DFT results

In₃P₂As (Imm2)
functional: PBE+D4
remark: without LO-TO splitting
maximum zone-center phonon frequency (no LO-TO splitting): 325 1/cm

Cd₄Al₆O₁₂S (I4̄3m)
functional: DFT-PBE
atomic volume: 15.5 A^3/atom

β-quartz GeO₂ (P6₂22)
functional: PET-OMat-S (machine-learned potential)
atomic volume: 16.8 A^3/atom
experiment: GeO2 (P42/mnm): volume = 9.20 Å³/atom (diffraction)

Ba₃SnTi₂O₉ (P4/mmm)
functional: mBJ
electron effective mass m*: 0.90 m_e

SnSiS2Se2, sheet, +1.5% biaxial strain in its plane
functional: DFT-r2SCAN
total energy per atom referenced to zero strain: 5.453 meV/atom
average in-plane stress (tensile positive): 1.565 N/m

AlTi2VO8 (I-4)
functional: DFT-PBE
atomic volume: 9.6 A^3/atom

MgTe₃ (P4̄2₁m)
functional: HSE06@PBE
theoretical bandgap: 0.94 eV

MoZrSe₄, sheet
functional: DFT-r2SCAN
remark: doubtful: it includes the strain energy of another functional's geometry
E_form: -0.95 eV/atom

Ge₂SnSe₂Te (Imm2), under +4.5% shear between [001] and [100]
functional: DFT-PBEsol
mean NN distance: 2.742 Å
shortest Te–neighbor distance in the first coordination shell: 2.779 Å
distance from Te to its farthest first-shell neighbor: 3.347 Å

Sc₃InN₄ (C2/m), ordering with C2/m symmetry, 46% of pairs unlike
functional: DFT-PBE
remark: doubtful: it includes the strain energy of another functional's geometry
E_form: -1.54 eV/atom

MgAl₂SnO₆ (R32)
functional: SCAN
harmonic mean of the directional hole effective masses: 0.742 m_e

NaLiAl₂Se₄ (P4/mmm)
functional: DFT-PBE
bulk elastic modulus: 56 GPa

GaAlSb₂ (P4̄m2)
functional: DFT-PBEsol
theoretical min. direct gap: 0.490 eV

ZrSnTe₄, sheet
functional: DFT (LDA)
WF: 5.29 eV

TiFeTe4 (P2/m)
functional: HSE03
theoretical bandgap: 0.00 eV

Au₃In₂Sn (C2/m)
functional: AM05
DOS within ~0.2 eV of EF: 0.302 states/eV per atom

Mo₂SSe₂Te (P3m1), ordering with P3m1 symmetry, 27% of pairs unlike
functional: rev-vdW-DF2
atomic volume: 21.0 A^3/atom

ilmenite-type CdSnO₃
functional: DFT-HSE06
theoretical bandgap: 2.78 eV
experiment: band gap = 3.07 eV (ilmenite)

γ-P₃N₅, (001)-plane biaxial strain: +2.4%
functional: DFT-PBEsol
distance from N to its farthest first-shell neighbor: 1.775 Å
out-of-plane strain ε⊥ for the (001) orientation: -0.760 %

TiO2 (P42/nmc)
functional: DFT-r2SCAN
remark: doubtful: the cell is unstable against strain in DFT
single-crystal elastic constant C11: 275.8 GPa
single-crystal elastic constant C12: 363.8 GPa
single-crystal elastic constant C13: 66.06 GPa
single-crystal elastic constant C33: 171.9 GPa
single-crystal elastic constant C44: -144.1 GPa

Sn₆Ge₅Si (Cm)
functional: PET-OMat-S (machine-learned potential)
remark: without LO-TO splitting
maximum zone-center phonon frequency (no LO-TO splitting): 340 1/cm

WSSe, sheet, biaxially strained in plane by +1%
functional: DFT-PBE
mean NN distance: 2.472 Å
distance between the outermost atomic planes: 3.229 Å
shortest W–neighbor distance in the first coordination shell: 2.434 Å
distance from W to its farthest first-shell neighbor: 2.548 Å

WMoS₄ (R3m), (0001)-plane biaxial strain: +1.2%
functional: GFN1-xTB (tight binding)
harmonic mean of the directional hole effective masses: 0.620 m_e
total energy per atom referenced to zero strain: 3.180 meV/atom
average in-plane stress (σxx + σyy)/2 (tensile > 0): 2.450 GPa

bcc V
functional: PET-OMAD-S (machine-learned potential)
atomic volume: 12.9 A^3/atom
experiment: volume = 13.88 Å³/atom (diffraction)

GeSSe (P3m1)
functional: SevenNet-l3i5+D3(BJ) (machine-learned potential)
lowest zone-centre optic mode frequency (negative when imaginary): 130.7 1/cm

ZnSnO3 (R32), at 5 GPa
functional: DFT-PBEsol
atomic volume: 11.1 A^3/atom

h-ScN, starting from the wurtzite structure
functional: DFT-PBEsol
G_VRH: 70.82 GPa
polycrystalline Young's modulus (Hill): 186.8 GPa
total energy with respect to the NaCl-type structure: 141.3 meV/atom
νH: 0.319

α-MgSO₄, (001)-plane biaxial strain: -1.5%
functional: DFT-r2SCAN
electron effective mass m*: 0.50 m_e

NaLaAg₂Zn₂ (Cm), +0.8% axial strain in the [010] direction
functional: DFT-PBE
atomic volume: 22.6 A^3/atom

MgY₂C₂ (P6̄m2)
functional: DFT-PBE
atomic volume: 18.4 A^3/atom

Zr₂TiSiO₈ (Cmm2)
functional: DFT-PBE
theoretical min. direct gap: 2.152 eV

ZrNBr, sheet, biaxially strained in plane by +2%
functional: RPBE
electron affinity (EA): 4.73 eV